EuVO4 (I41/amd) was studied in DFT-r2SCAN, where its lattice parameter a equals 7.256 angstrom and its c lattice constant equals 6.411 angstrom. Measurements on it find a = 7.236, c = 6.365 Å (tetragonal zircon-type, 300 K, powder XRD).

cubic CaZrO3 (Pm-3m) was studied in vdW-DF2, where its lattice parameter a equals 4.184 angstrom. In experiments on it, a = 4.02 Å (diffraction).

Within DFT-PBEsol, cubic cobalt disulfide (Pa-3) is found to have a lattice parameter a of 5.403 angstrom. Measurements on it find a = 5.52 Å (cattierite, natural mineral, minor Ni and Fe).

rhombohedral sulfur (R-3) was studied in PBE+D3, where its lattice parameter a equals 10.572 angstrom and its c lattice constant equals 4.178 angstrom. As measured, it has a = 10.766, c = 4.225 Å (183 K, diffraction).

Within DFT-HSE06, alpha-strontium metatantalate is found to have a lattice parameter a of 11.045 angstrom and a unit-cell parameter b of 7.626 angstrom. Experiment gives it a = 11.013, b = 7.632, c = 5.621 Å (diffraction, on the paper's own axes).

Within r²SCANh, orthorhombic Zn2Ca (Imma) is found to have a lattice parameter a of 4.567 angstrom, a unit-cell parameter b of 7.335 angstrom and a c lattice constant of 7.470 angstrom. Experiment gives it a = 4.591, b = 7.337, c = 7.667 Å (on the paper's own axes).

Within DFT-HSE06, stibnite (antimony trisulfide) is found to have a lattice parameter a of 12.105 angstrom, a unit-cell parameter b of 3.823 angstrom and a c lattice constant of 11.388 angstrom. In the lab, Sb2S3 (Pnma) shows a = 11.334 Å (powder XRD, on the paper's own axes).

tetragonal ZnNa2Ge2Se6 (I4/mcm) was studied in DFT-PBEsol, where its lattice parameter a equals 7.734 angstrom and its c lattice constant equals 18.620 angstrom. When it is measured, a = 7.757, c = 18.734 Å (293 K, diffraction).